DFT results

At the MGGAC level, monoclinic CMn₂ (space group C2/m) (spins up-up-down-down) shows a magnetization M of 0.00 μB per atom.

At the TM level, orthorhombic MnMg$_2$Se$_3$ (space group Imm2, No. 44) (spins parallel) shows a magnetization M of 0.83 μB per atom.

According to TM, cubic Au$_2$MnCa (space group Fm$\bar{3}$m, No. 225) has a magnetization M of 1.10 μB per atom.

According to mBEEF, tetragonal FeCsSb (space group P4/nmm, No. 129) (at 8 GPa) has a magnetization M of 0.00 μB per atom.

At the HSE06+D3(BJ) level, Hf2VTe6 (space group C2/m) shows a magnetization M of 0.17 μB per atom.

According to DFT (PBEsol), tetragonal CuNpPO (space group P4/nmm, No. 129) has a magnetization M of 0.76 μB per atom.

According to r2SCANh, spinel Ni$_2$GeO$_4$ (+3% uniaxial strain along [110]) has a magnetization M of 0.57 μB per atom.

At the PBEsol+D3(BJ)+U level, hexagonal TmCsS$_2$ (space group P6$_3$/mmc, No. 194) shows a magnetization M of 0.46 μB per atom.

At the LDA+U level, tetragonal NiLaO$_3$ (space group P4/mbm, No. 127) shows a magnetization M of 0.20 μB per atom.

According to OFR2, full-Heusler ZrCo2Ga (space group Fm-3m) has a magnetization M of 0.25 μB per atom.

According to HSE12, Ru2Co3Ag3 (space group Pmm2) has a magnetization M of 1.28 μB per atom.

At the r2SCAN meta-GGA level, orthorhombic GaCo$_3$Fe$_2$ (space group Cmmm, No. 65) shows a magnetization M of 1.67 μB per atom.

According to vdW-DF-C09, tetragonal MoCs$_2$Cl$_4$IBr (space group I4mm, No. 107) has a magnetization M of 0.22 μB per atom.

According to DFT (PBEsol), tetragonal VK$_2$I$_5$Br (space group I4mm, No. 107) has a magnetization M of 0.11 μB per atom.

According to HSE06 hybrid DFT, orthorhombic MnB (space group Cmcm, No. 63) (+0.8% biaxial strain in the (010) plane) has a magnetization M of 1.26 μB per atom. When unstrained MnB (Cmcm) is measured, the saturation moment per atom is 0.77 μB (10 K, vibrating-sample magnetometry).

According to DFT (PBEsol), tetragonal Ni$_4$PtRu$_2$Mn (space group P4/mmm, No. 123) has a magnetization M of 0.20 μB per atom.

According to r2SCAN+rVV10, orthorhombic Co$_7$Ti$_2$ (space group Fmmm, No. 69) (remark: doubtful) has a magnetization M of 1.05 μB per atom.

At the DFT (PBEsol) level, rhombohedral FeMnLa$_2$O$_6$ (space group R$\bar{3}$, No. 148) shows a magnetization M of 0.70 μB per atom.

According to HSE06 hybrid DFT, cubic Al$_4$CoFeO$_8$ (space group F$\bar{4}$3m, No. 216) (on the lattice of CdCoAl4O8) has a magnetization M of 0.50 μB per atom.

According to optB86b-vdW, monoclinic MnI$_2$ (space group C2/m, No. 12) has a magnetization M of 0.00 μB per atom.

At the HSE06 hybrid DFT level, trigonal MnScCsI$_6$ (space group P312, No. 149) (+1.5% biaxial strain in the (0001) plane) shows a magnetization M of 0.56 μB per atom.

At the MGGAC level, tetragonal RhPt$_2$CoFe$_6$ (space group P4mm, No. 99) shows a magnetization M of 2.13 μB per atom.

At the PBEsol+D3(BJ) level, PrTeCl (space group P4/nmm) shows a magnetization M of 0.69 μB per atom.

At the DFT (PBEsol) level, Ti4Mn3Pd (space group P4/mmm) (-1.6% uniaxial strain along [110]) shows a magnetization M of 0.05 μB per atom.